Simulation summary

According to DFT-r2SCAN, CaO has a volume of 13.9 Å^3/atom. Measurements on CaO (Fm-3m) find a volume of 13.92 Å³/atom (300 K, diffraction). At the DFT-PBEsol level, Co2Ni3Pt3Al4 [Pm, #6] (1/1 superlattice) shows a density ρ of 10.85 g cm⁻³, an average distance from each atom to its closest neighbor of 2.471 Å, a lattice parameter a of 5.326 Å, a unit-cell edge length b of 2.759 Å, a length of lattice vector c of 10.53 Å and a lattice parameter β (conventional cell) of 102.5 deg. At the DFT-HSE06 level, CaLaTeSe [P4mm] (4 + 4 superlattice) shows a volume of 30.3 Å^3/atom. At the DFT-PBEsol level, Mg2Rh2Ga3 [C2/m] shows an average DOS within approximately ±0.4 eV of the Fermi level of 0.345 states/eV per atom. According to BEEF-vdW, ZnInPO [Pmc21] has a reflectivity R(λ = 589 nm) of 27.70 %, a 589 nm refractive index of 3.054, an optical extinction coefficient at a wavelength of 589 nm of 0.681, a 193 nm refractive index of 1.646 and an optical extinction coefficient at a wavelength of 193 nm of 1.921. At the DFT-PBEsol level, Ni2BiSb [Amm2] shows an average DOS within approximately ±0.4 eV of the Fermi level of 0.571 states/eV per atom. At the DFT-PBEsol level, Ag2BiSb [Pmma, #51] (1/1 superlattice) shows a volume of 22.9 Å^3/atom. At the BLYP level, Ti2CdAu [P4mm, #99] (1/1 superlattice) (remark: doubtful: the average over energy may be far from the value at the Fermi level itself, and can even change the other way) shows an average DOS within approximately ±0.4 eV of the Fermi level of 0.872 states/eV per atom.